MACE-MPA-0 (machine-learned potential) predicts that ordered Cd0.25Hg0.5Zn0.25Te (space group R3m) (remark: without LO-TO splitting) has a top optical phonon of 162 cm-1. PET-MAD-S 1.6+D3(BJ) (machine-learned potential) predicts that C10H10F6BrN2P (space group C2/m) (remark: without LO-TO splitting) has a top optical phonon of 3228 cm-1. MACE-MPA-0 (machine-learned potential) gives MnTiZr6 (space group P-6m2) (remark: without LO-TO splitting) a top optical phonon of 156 cm-1. DFT-PBEsol predicts that PbTiTeO6 (space group P-6c2) (remark: without LO-TO splitting) has a top optical phonon of 672 cm-1. rVV10 predicts that C7H9NO6S (space group P-1) (remark: without LO-TO splitting) has a top optical phonon of 3133 cm-1. MACE-MPA-0 (machine-learned potential) gives MgTi3Fe8 (space group R3m) (remark: without LO-TO splitting) a top optical phonon of 323 cm-1. PET-MAD-S 1.6 (machine-learned potential) predicts that Al2B2P3Sb (space group R3m) (remark: without LO-TO splitting) has a top optical phonon of 748 cm-1. PET-OMat-S (machine-learned potential) predicts that Al3Te2Se2 (space group C2/m) (remark: without LO-TO splitting) has a top optical phonon of 321 cm-1. DFT-PBEsol predicts that PbSrSTe (space group R3m) (remark: without LO-TO splitting) has a top optical phonon of 182 cm-1. PET-OMAD-S (machine-learned potential) predicts that MgRh4In3 (space group Cmmm) (remark: without LO-TO splitting) has a top optical phonon of 284 cm-1. PET-OMat-S (machine-learned potential) gives Pb3FeNb2O9 (space group P-3m1) (remark: without LO-TO splitting) a top optical phonon of 787 cm-1. PET-OMat-S (machine-learned potential) gives Zr4CrMn3 (space group P4/mmm) (remark: without LO-TO splitting) a top optical phonon of 201 cm-1. MACE-MPA-0 (machine-learned potential) gives Na5PO4Te (space group P4/nmm) (remark: without LO-TO splitting) a top optical phonon of 1020 cm-1. MACE-MPA-0 (machine-learned potential) predicts that RuCrCoGa (space group F-43m) (remark: without LO-TO splitting) has a top optical phonon of 215 cm-1. MACE-MPA-0 (machine-learned potential) predicts that Ba2ScAuS6 (space group Fm-3m) (remark: without LO-TO splitting) has a top optical phonon of 358 cm-1. HSE06+D3(BJ) predicts that C5H5BrNO4Re (space group P-1) (at 2 GPa) (remark: without LO-TO splitting) has a top optical phonon of 3416 cm-1. rVV10 gives C2H2N2S2 (space group Pbca) (at 1.5 GPa) (remark: without LO-TO splitting) a top optical phonon of 3106 cm-1. MACE-MPA-0 (machine-learned potential) gives TiW3CN3 (space group P3m1) (remark: without LO-TO splitting) a top optical phonon of 591 cm-1. DFT-PBEsol predicts that Sr2Pt3LiBi4 (space group P-4m2) (remark: without LO-TO splitting) has a top optical phonon of 336 cm-1. PET-OMat-S (machine-learned potential) predicts that Mn2Ag3Al (space group P4mm) (remark: without LO-TO splitting) has a top optical phonon of 271 cm-1. SevenNet-0 (machine-learned potential) predicts that TlAu2PO4 (space group I-42m) (remark: without LO-TO splitting) has a top optical phonon of 809 cm-1. PET-OMat-S (machine-learned potential) predicts that La2Ru2GaSi (space group P4mm) (remark: without LO-TO splitting) has a top optical phonon of 330 cm-1. DFT-PBEsol predicts that TiNb3P4 (space group Pmm2) (remark: without LO-TO splitting) has a top optical phonon of 422 cm-1. MACE-MPA-0 (machine-learned potential) predicts that LaY2RhPd2In3 (space group Amm2) (remark: without LO-TO splitting) has a top optical phonon of 168 cm-1. PET-OMat-S (machine-learned potential) gives Ag8Ni (space group I4/mmm) (remark: without LO-TO splitting) a top optical phonon of 158 cm-1. PET-MAD-S 1.6 (machine-learned potential) gives Mg2Au2Ga (space group Fdd2) (remark: without LO-TO splitting) a top optical phonon of 228 cm-1. HISS predicts that Hf2FeCu (space group P4/mmm) (remark: without LO-TO splitting) has a top optical phonon of 233 cm-1. DFT-PBEsol predicts that HfTa (space group Pm-3m) (-1.5% biaxial strain in the (001) plane) (remark: without LO-TO splitting) has a top optical phonon of 144 cm-1. DFT (LDA) predicts that CS2 (space group Pnma) (remark: without LO-TO splitting) has a top optical phonon of 1558 cm-1. Experimentally, CS2 (Cmce) has a highest zone-centre phonon of 1530 cm⁻¹ (ATR infrared). MACE-MPA-0+D3(BJ) (machine-learned potential) predicts that AlScGe2O7 (space group C2) (remark: without LO-TO splitting) has a top optical phonon of 888 cm-1. SevenNet-0 (machine-learned potential) gives GaSnO3 (space group P-31m) (remark: without LO-TO splitting) a top optical phonon of 655 cm-1. DFT-PBEsol gives K2CaH4 (space group I4/mmm) (remark: without LO-TO splitting) a top optical phonon of 1267 cm-1.